Simulation summary

| Crystal | Space group | Case | experiment | Theory | V/N [Å³ per atom] |
|---|---|---|---|---|---|
| barium zirconate | R-3 | - | BaZrO3 (Pm-3m): volume 14.73 Å³/atom (diffraction) | rigid-ion Morse (force field) | 16.9 |
| NbTaRu4 intermetallic | Amm2 | - | - | SevenNet-l3i5 (machine-learned potential) | 15.3 |
| strontium lanthanum tantalum selenide (Sr2LaTaSe6) | R-3 | - | - | GAM | 31.5 |
| MgGa2GeN4 | I-4 | - | - | GGA-PBEsol | 11.5 |
| Mg3ZnO4 | P4/mmm | - | - | r2SCAN meta-GGA | 9.4 |
| strontium palladium arsenide (SrPdAs) | I4_1md | - | - | MACE-MPA-0 (machine-learned potential) | 24.1 |
| KPN2 | Fd-3m | - | - | PET-OMat-S (machine-learned potential) | 13.1 |
| TiMoWAl | P4mm | - | - | GGA-PBEsol | 15.4 |
| TlSbF6 | R-3m | - | - | PET-MAD-S 1.6 (machine-learned potential) | 16.8 |
| rutile SnO2 | P42/mnm | +1% biaxial strain in the (100) plane | unstrained SnO2 (P42/mnm): volume 11.91 Å³/atom (diffraction) | TM | 12.4 |
| Sc2ZrZn | P4mm | - | - | vdW-DF3-opt2 | 20.9 |
| theta-Al2Cu | - | - | volume 14.96 Å³/atom (diffraction) | PET-OMAD-S (machine-learned potential) | 14.5 |